* ZrMo$_3$Fe$_3$Si$_6$ (space group Cmm2, No. 35): DFT-PBE (remark: not the ground state) mean atomic volume 14 A^3/atom
* Cd$_2$HgF$_6$ (space group Immm, No. 71), +2% isotropic strain within the (100) plane: DFT (LDA) mean atomic volume 13 A^3/atom
* Sc$_4$Ir$_2$InAl (space group Pmmm, No. 47): PET-OMat-S (machine-learned potential) mean atomic volume 19 A^3/atom
* AgGaSeTe (space group Cc, No. 9), -2.4% isotropic strain within the (001) plane: DFT-PBEsol mean atomic volume 27 A^3/atom
* ordered HgSe$_{0.5}$Te$_{0.5}$ (space group P2, No. 3): DFT-PBEsol mean atomic volume 28 A^3/atom
* NbWTi2O8 (space group P2/m, monoclinic), ε_biax = +2% in the (010) plane: DFT-PBEsol mean atomic volume 11 A^3/atom
* Ta3SiGe4 (space group P-43m): PET-OMat-S (machine-learned potential) mean atomic volume 25 A^3/atom
* Cu$_3$TaAs$_2$I$_2$ (space group Cmm2, No. 35), -0.75% isotropic strain within the (010) plane: DFT-PBEsol mean atomic volume 24 A^3/atom
* SnGeSiN$_4$ (space group Cm, No. 8): DFT-r2SCAN mean atomic volume 10 A^3/atom
* SiC (space group P3m1, No. 156), +0.75% isotropic strain within the (0001) plane: PET-OMat-S (machine-learned potential) mean atomic volume 11 A^3/atom [observed: unstrained SiC (R3m): volume = 10.33 Å³/atom (diffraction)]
* LiFeF$_4$ (space group P2$_1$/c, No. 14): PBE+U mean atomic volume 11 A^3/atom
* In2GaP3 (space group Imm2): DFT-r2SCAN mean atomic volume 24 A^3/atom
* CaNi2Ge2 (space group I4/mmm): MACE-MPA-0 (machine-learned potential) mean atomic volume 17 A^3/atom
* Si9Ge3N16 (space group P1), -1% biaxial strain in the (100) plane: GFN1-xTB (tight binding) mean atomic volume 12 A^3/atom
* PbMgS$_2$ (space group P3m1, No. 156): PBE+U mean atomic volume 29 A^3/atom
* MnZn2Te3 (space group Cm), +0.8% uniaxial strain along [100]: PET-OMat-S (machine-learned potential) mean atomic volume 30 A^3/atom